{"compound": "Ca3BAsO3", "space_group": "P63/mmc, no. 194", "method": "r2SCAN+D4", "remark": "without LO-TO splitting", "highest phonon wavenumber at q = 0 (without LO–TO splitting) [cm^-1]": 1304}
{"compound": "Mn7Pd", "space_group": "Im-3m, no. 229", "method": "HSEsol", "remark": "without LO-TO splitting", "highest phonon wavenumber at q = 0 (without LO–TO splitting) [cm^-1]": 250}
{"compound": "In2Al2AsSb3", "space_group": "P3m1, no. 156", "method": "GGA-PBEsol", "remark": "without LO-TO splitting", "highest phonon wavenumber at q = 0 (without LO–TO splitting) [cm^-1]": 341}
{"compound": "HfZr3S3Se5", "space_group": "P3m1, no. 156", "method": "MACE-MPA-0+D3(BJ) (machine-learned potential)", "remark": "without LO-TO splitting", "highest phonon wavenumber at q = 0 (without LO–TO splitting) [cm^-1]": 308}
{"compound": "KNa2Au3P2", "space_group": "R-3m, no. 166", "system": "shear strain of +3% between the [1-100] and [0001] directions", "method": "PET-MAD-S 1.6 (machine-learned potential)", "remark": "without LO-TO splitting", "highest phonon wavenumber at q = 0 (without LO–TO splitting) [cm^-1]": 341}
{"compound": "Ag2HgSnS2Se2", "space_group": "Fmm2, no. 42", "method": "GGA-PBEsol", "remark": "without LO-TO splitting", "highest phonon wavenumber at q = 0 (without LO–TO splitting) [cm^-1]": 305}
{"compound": "InSbS3", "space_group": "C2/m, no. 12", "system": "(100) plane strained biaxially by +0.5%", "method": "rVV10", "remark": "without LO-TO splitting", "highest phonon wavenumber at q = 0 (without LO–TO splitting) [cm^-1]": 294}
{"compound": "CuSnF6", "space_group": "P-1, no. 2", "system": "ε_[010] = -4.5%, uniaxial", "method": "r²SCAN", "remark": "without LO-TO splitting", "highest phonon wavenumber at q = 0 (without LO–TO splitting) [cm^-1]": 611}
{"compound": "YSn", "space_group": "Cmcm, no. 63", "method": "GGA-PBEsol", "remark": "without LO-TO splitting", "highest phonon wavenumber at q = 0 (without LO–TO splitting) [cm^-1]": 180}
{"compound": "Au2B", "space_group": "Pnnm", "system": "on the lattice of Pt2B", "method": "PET-OMAD-S (machine-learned potential)", "remark": "without LO-TO splitting", "highest phonon wavenumber at q = 0 (without LO–TO splitting) [cm^-1]": 631}
{"compound": "LiNbO3-type ZnTiO3", "space_group": "R3c", "system": "-3% biaxial strain in the (0001) plane", "method": "r²SCAN", "remark": "without LO-TO splitting", "highest phonon wavenumber at q = 0 (without LO–TO splitting) [cm^-1]": 817}
{"compound": "ZnTe", "space_group": "P42/mnm", "method": "r²SCAN", "remark": "without LO-TO splitting", "highest phonon wavenumber at q = 0 (without LO–TO splitting) [cm^-1]": 192, "lab value": "ZnTe (F-43m): highest zone-centre phonon 176.8 cm⁻¹ (inelastic neutron scattering at room temperature)"}
{"compound": "ZrHfGe2Sb2", "space_group": "P4mm, no. 99", "method": "PET-MAD-S 1.6 (machine-learned potential)", "remark": "without LO-TO splitting", "highest phonon wavenumber at q = 0 (without LO–TO splitting) [cm^-1]": 209}
{"compound": "HfGeS4", "space_group": "I41/a", "method": "SevenNet-l3i5 (machine-learned potential)", "remark": "without LO-TO splitting", "highest phonon wavenumber at q = 0 (without LO–TO splitting) [cm^-1]": 361}
{"compound": "GaAlAs2", "space_group": "P3m1", "method": "GGA-PBEsol", "remark": "without LO-TO splitting", "highest phonon wavenumber at q = 0 (without LO–TO splitting) [cm^-1]": 354}
{"compound": "RbAu2PSe4", "space_group": "I222", "system": "at 1.5 GPa", "method": "r²SCAN", "remark": "without LO-TO splitting", "highest phonon wavenumber at q = 0 (without LO–TO splitting) [cm^-1]": 424}
{"compound": "TiMoS3Te", "space_group": "P3m1, no. 156", "method": "rVV10", "remark": "without LO-TO splitting", "highest phonon wavenumber at q = 0 (without LO–TO splitting) [cm^-1]": 377}
{"compound": "Nb3B4", "space_group": "Immm", "method": "r²SCAN", "remark": "without LO-TO splitting", "highest phonon wavenumber at q = 0 (without LO–TO splitting) [cm^-1]": 747}
{"compound": "Ga4AlP5", "space_group": "R3m", "method": "r²SCAN", "remark": "without LO-TO splitting", "highest phonon wavenumber at q = 0 (without LO–TO splitting) [cm^-1]": 459}
{"compound": "HfCoNiSi3", "space_group": "R3m, no. 160", "system": "(0001) plane strained biaxially by +1%", "method": "GGA-PBEsol", "remark": "without LO-TO splitting", "highest phonon wavenumber at q = 0 (without LO–TO splitting) [cm^-1]": 339}
{"compound": "V2Pt3Zn", "space_group": "P4/mmm, no. 123", "system": "uniaxial [001] strain of +1.5%, laterally clamped", "method": "r²SCAN", "remark": "without LO-TO splitting", "highest phonon wavenumber at q = 0 (without LO–TO splitting) [cm^-1]": 299}
{"compound": "MgTlF3", "space_group": "Pm-3m", "system": "at 8 GPa", "method": "GGA-PBEsol", "remark": "without LO-TO splitting", "highest phonon wavenumber at q = 0 (without LO–TO splitting) [cm^-1]": 486}
{"compound": "chalcopyrite BeSiN2", "space_group": "I-42d", "method": "r²SCAN", "remark": "without LO-TO splitting", "highest phonon wavenumber at q = 0 (without LO–TO splitting) [cm^-1]": 902}
{"compound": "Ca2GaIO6", "space_group": "R3", "method": "SevenNet-0 (machine-learned potential)", "remark": "without LO-TO splitting", "highest phonon wavenumber at q = 0 (without LO–TO splitting) [cm^-1]": 679}